Simulation summary

r2SCAN+D3(BJ) predicts that an atomically thin sheet of PtTa2Se6 (C2/m) (thickness of 2 layers) has a mean distance to the closest neighbouring atom of 2.524 Å, a thickness between the outermost atoms of 10.09 Å and an avg. interlayer spacing of 6.230 Å.
r²SCAN predicts that the (11-20) surface of YbZn2As2 (P-3m1) (8.3 Å thick) has a mean distance to the closest neighbouring atom of 2.560 Å, a geometric slab thickness excluding atomic radii of 6.509 Å and a shortest interatomic distance of 2.463 Å.
HSE06 predicts that selenium at the sulfur position (Se_S) in LiSbS (P2_1/m) (site fraction 1/8) has a substitution energy E_sub of 0.20 eV.
HISS predicts that the (110) surface of Pt2Ni8Ga (C2/m) (6.9 Å thick) has a net magnetic moment μ of 0.74 μ_B/atom.
GGA-PBEsol gives LaFeO3 (Imma) an average DOS within approximately ±0.4 eV of the Fermi level of 0.552 states/eV per atom, a spin polarisation near the Fermi level of -62.48 % and a maximum atom-resolved spin moment of 2.493 Bohr magnetons. In experiments on LaFeO3 (orthorhombic perovskite, Pnma), the ordered moment is 4.6 μB (for Fe).
r²SCAN predicts that the (0001) surface of AmCl3 (P6_3/m) (8.2 Å thick) has an EA of 6.06 eV.
r2SCAN+rVV10 gives a neutral missing chromium atom (v_Cr) in Ta5Cr (Cmmm) (24-atom simulation cell) an average DOS within approximately ±0.4 eV of the Fermi level of 1.087 states/eV per atom.
mBEEF predicts that the (100) surface of Sc2Ga3AlN6 (C2/m) (4.5 Å thick) has a valence band maximum below the vacuum level of 3.34 eV.